Simulation summary

DFT-LDA run on Al2 O6 Sr1 Ti1 (R32, #155) finished: volume = 9.8 Å³ per atom
PET-OMat-S (machine-learned potential) run on Hf1 In2 Rh4 Si1 (P4/mmm, #123), +2% biaxial strain in (001), no Poisson relaxation finished: energy relative to the unstrained cell = 13.92 meV/atom, mean in-plane stress, positive in tension = 6.612 GPa
GGA-PBEsol run on Cr2 Mg1 O8 Sr1 (I-4m2, #119) finished: formation energy = -2.22 eV per atom
GGA-PBEsol run on F8 Mg2 Ni1 Sr1 (P2/m, #10), 120° spiral magnetic order finished: largest spin moment on one atom = 1.652 μB, energy relative to the parallel start = -0.619 meV per Ni atom
SG4 run on Cu7 O12 Y1 (Im-3, #204) finished: density of states within about 0.4 eV of the Fermi level = 0.437 states/eV per atom
DFT-LDA run on H1 S1 Sc1 Se1 (Cmc2_1, #36) finished: hole mass (harmonic mean over directions) = 0.461 m_e
PET-MAD-S 1.6 (machine-learned potential) run on anti-CdCl2-type diyttrium carbide finished: volume = 23.5 Å³ per atom [observed: volume = 22.71 Å³/atom (diffraction)]
MACE-MPA-0 (machine-learned potential) run on Mg1 O6 Sn1 Y2 (P-6m2, #187) finished: volume = 13.8 Å³ per atom